We ran DFT (PBE) on CuAlCr4S8 (space group F-43m) (-0.5% biaxial strain in the (111) plane) and found that its net magnetic moment μ is 0.9 μ_B/atom.
We ran optB86b-vdW+U on Mn₂ZrTiO₆ (space group R3, rhombohedral) (remark: not the ground state) and found that its net magnetic moment μ is 1.0 μ_B/atom.
We ran DFT (PBEsol) on Co2FeAl (space group Cmmm) and found that its net magnetic moment μ is 1.2 μ_B/atom. In experiments on Co2FeAl (L2_1 Heusler, partly disordered, Fm-3m), the saturation moment per atom is 1.323 μB (SQUID magnetometry).
We ran DFT (r2SCAN) on Rb₂ZnCuCl₆ (space group P3̄m1, trigonal) and found that its net magnetic moment μ is 0.1 μ_B/atom.
When Lu₆Ni₈Zn₁₅ (space group Fm3̄m, cubic) is calculated with DFT (PBE), the net magnetic moment μ is 0.0 μ_B/atom.
When MnCuTe₂ (space group P3̄m1, trigonal) is calculated with DFT (PBE), the net magnetic moment μ is 1.0 μ_B/atom.
We ran DFT (PBE) on CrZrCN (space group R3m, rhombohedral) (remark: not the ground state) and found that its net magnetic moment μ is 0.6 μ_B/atom.
When BiFeO₃ (space group R3m, rhombohedral) is calculated with DFT (PBE) (remark: not the ground state), the net magnetic moment μ is 0.7 μ_B/atom. When BiFeO3 (perovskite) is measured, the saturation moment per atom is 0.01 μB (in a saturating field, 5 K, weak ferromagnetism of canted antiferromagnet, epitaxial film, SQUID magnetometry).